Crystal & Space group & Method & Remark & Result & measured \\
\hline
SnS2 & R-3m & GW (G₀W₀@r2SCAN) & - & calculated minimum direct energy gap 2.73 eV; QP weight at the VBM 0.75; QP weight at the CBM 0.79; calculated band gap including spin-orbit coupling 2.48 eV; calculated minimum vertical band gap in the presence of SOC 2.73 eV & SnS2 (CdI2 type (C6), P-3m1): smallest direct gap = 2.88 eV (direct transition, optical absorption); SnS2 (phase not stated): band gap = 2.18 eV (bulk) \\
cubic TiTcIrSn & F-43m, No. 216 & HSE & - & calculated minimum direct energy gap 0.95 eV; calculated band gap including spin-orbit coupling 0.79 eV; calculated minimum vertical band gap in the presence of SOC 0.97 eV & - \\
rhombohedral KSmIn₂Br₆ & R3, No. 146 & HSE & 4f levels left out & calculated minimum direct energy gap 4.14 eV & - \\
monoclinic SrReO₄F & C2/m, No. 12 & r²SCAN & - & calculated minimum direct energy gap 4.09 eV; calculated band gap including spin-orbit coupling 4.02 eV & - \\
monoclinic Hg₂OsCl₈ & C2/m, No. 12 & HSE & - & calculated minimum direct energy gap 2.35 eV & - \\
C4H9Br2NO2Pb2 & P-1 & r2SCAN+rVV10 & - & calculated minimum direct energy gap 3.53 eV; calculated band gap including spin-orbit coupling 3.04 eV & - \\
hexagonal BaNb₄O₁₁ & P6₃22, No. 182 & GW (G₀W₀@r2SCAN) & - & calculated minimum direct energy gap 4.36 eV; QP weight at the VBM 0.74; QP weight at the CBM 0.77; calculated band gap including spin-orbit coupling 4.13 eV; calculated minimum vertical band gap in the presence of SOC 4.32 eV & - \\
monoclinic SrYCuTe₃ & P2₁/m, No. 11 & HSE & - & calculated minimum direct energy gap 1.03 eV; calculated band gap including spin-orbit coupling 0.89 eV; calculated minimum vertical band gap in the presence of SOC 0.89 eV & - \\
trigonal PbCeTeO₆ & P-31c, No. 163 & HSE & - & calculated minimum direct energy gap 2.83 eV; calculated band gap including spin-orbit coupling 2.72 eV; calculated minimum vertical band gap in the presence of SOC 2.72 eV & - \\
Mn2Ti2O5Br2 & I4/mmm & r2SCAN+U+rVV10 & - & calculated minimum direct energy gap 2.46 eV & - \\
K2AgLaCl6 & P21/c & r2SCAN+rVV10 & - & calculated minimum direct energy gap 3.98 eV & - \\
tetragonal Lu₂MoO₆ & I4₁/acd, No. 142 & HSE & - & calculated minimum direct energy gap 3.58 eV; calculated band gap including spin-orbit coupling 3.41 eV & - \\
orthorhombic CsK₂RhCl₆ & Pmmn, No. 59 & r2SCAN+rVV10 & - & calculated minimum direct energy gap 2.06 eV & - \\
triclinic Co₂As₂O₇ & P-1, No. 2 & r2SCAN+U & - & calculated minimum direct energy gap 2.64 eV & - \\
triclinic C₁₂H₁₀O₁₆Tb₂ & P-1, No. 2 & HSE & 4f levels left out & calculated minimum direct energy gap 4.72 eV & - \\
KTl2PuF6 & C2/m & HSE & - & calculated minimum direct energy gap 2.16 eV & - \\
RuP2O7 & P-1 & HSE & - & calculated minimum direct energy gap 2.29 eV & - \\
triclinic NaCaFe₂Cl₈ & P-1, No. 2 & HSE & - & calculated minimum direct energy gap 0.19 eV & - \\
orthorhombic Fr₂Al₂As₂O₇ & Imm2, No. 44 & HSE & - & calculated minimum direct energy gap 4.82 eV; calculated band gap including spin-orbit coupling 4.75 eV; calculated minimum vertical band gap in the presence of SOC 4.81 eV & - \\
triclinic Tl₂MnAuBr₆ & P1, No. 1 & HSE & - & calculated minimum direct energy gap 0.78 eV; calculated band gap including spin-orbit coupling 0.55 eV & - \\
monoclinic AgSbS₂ & P2/c, No. 13 & HSE & - & calculated minimum direct energy gap 1.29 eV; calculated band gap including spin-orbit coupling 1.20 eV; calculated minimum vertical band gap in the presence of SOC 1.25 eV & AgSbS2 (miargyrite, monoclinic, Cc): band gap = 1.72 eV (powder, diffuse reflectance spectroscopy); AgSbS2 (phase not stated): band gap = 1.72 eV \\
monoclinic LiPm₂IrO₆ & P2₁/c, No. 14 & HSE & 4f levels left out & calculated minimum direct energy gap 1.53 eV & - \\
tetragonal Cs₂PdF₅ & P4/mmm, No. 123 & HSE & - & calculated minimum direct energy gap 3.01 eV & - \\
monoclinic Cs₃La₂DyS₆ & C2/m, No. 12 & HSE & 4f levels left out & calculated minimum direct energy gap 3.39 eV & - \\
orthorhombic RbCuSb₂Se₄·H₂O & Pnma, No. 62 & HSE & - & calculated minimum direct energy gap 1.00 eV; calculated band gap including spin-orbit coupling 0.94 eV; calculated minimum vertical band gap in the presence of SOC 0.94 eV & - \\
Ag2GeTeO6 & R3 & HSE & - & calculated minimum direct energy gap 2.02 eV; calculated band gap including spin-orbit coupling 1.97 eV; calculated minimum vertical band gap in the presence of SOC 1.98 eV & - \\
rhombohedral Li₂FePuO₆ & R3, No. 146 & r2SCAN+U & - & calculated minimum direct energy gap 1.41 eV; calculated band gap including spin-orbit coupling 1.34 eV & - \\
monoclinic K₂Tl₂CdCl₆ & C2/m, No. 12 & HSE & - & calculated minimum direct energy gap 4.64 eV; calculated band gap including spin-orbit coupling 4.32 eV; calculated minimum vertical band gap in the presence of SOC 4.43 eV & - \\
orthorhombic Sb2Se3 & Pnma & HSE & - & calculated minimum direct energy gap 0.76 eV; calculated band gap including spin-orbit coupling 0.69 eV; calculated minimum vertical band gap in the presence of SOC 0.69 eV & smallest direct gap = 1.17 eV (orthorhombic, 298 K), band gap = 1.2 eV (orthorhombic) \\
K2CuF5 & P4/mmm & HSE & - & calculated minimum direct energy gap 3.65 eV & - \\
GdGaO3 & R-3c & HSE & - & calculated minimum direct energy gap 5.84 eV & - \\
AgMnInTe3 & Cm & HSE & - & calculated minimum direct energy gap 1.36 eV; calculated band gap including spin-orbit coupling 1.29 eV & - \\